Simulation summary

With GW (G0W0 from PBE), we obtain for hexagonal LiO in P63/mmc (-3% biaxial strain in the (11-20) plane) a theoretical band gap of 5.5 eV. Experimentally, unstrained LiO (P63/mmc) has an optical gap of 3.0 eV (powder, 295 K, UV/Vis diffuse reflectance).
With PBEsol, we obtain for TiBr2 in Fm-3m a density of 4.989 g/cm³, a mean distance to the nearest neighbour of 2.821 Å, a lattice constant a of 6.515 Å and a mean distance from the Br site to its 10 nearest neighbours of 3.083 Å. Experimentally, TiBr2 (CdI2 type, P-3m1) has a density of 4.66 g/cm³ (X-ray diffraction).
With r2SCAN, we obtain for ZrMoC2 in P-6m2 a formation energy of -0.5 eV per atom.
Calculations on TaSiGe2 in R-3m with PBEsol yield a density of states within about 0.2 eV of the Fermi level of 0.423 states/eV per atom, a mean Fermi velocity of 5.995 10⁵ m/s, a shear modulus (Hill average) of 52.24 GPa, a Young's modulus (Hill average) of 136.1 GPa, an elastic constant C11 of 156.8 GPa and an elastic constant C12 of 60.60 GPa.
Calculations on ZrPdSn in F-43m with LDA yield a hole mass (harmonic mean over directions) of 0.576 m_e.
Calculations on KYS2 in R-3m (on the lattice of KBiS2) with PBE yield a theoretical smallest direct gap of 3.073 eV.
Calculations on rock-salt BaO in Fm-3m with LDA yield an electron effective mass of 0.48 electron masses. In the lab, BaO (phase not stated) shows an electron mass of 0.86 m_e (500 to 700 K, polaron, Hall mobility).
Calculations on tetragonal GeS2 in I-42d with PBEsol+SOC yield a hole mass (harmonic mean over directions) of 0.559 m_e.